First-principles data

TaIrSi (tantalum iridium silicide) (F4̄3m, #216), -2.25% biaxial strain in the (001) plane by DFT-PBEsol → volume 16.8 Å³ per atom [experimental value: unstrained TaIrSi (Pnma): volume 14.64 Å³/atom (diffraction)]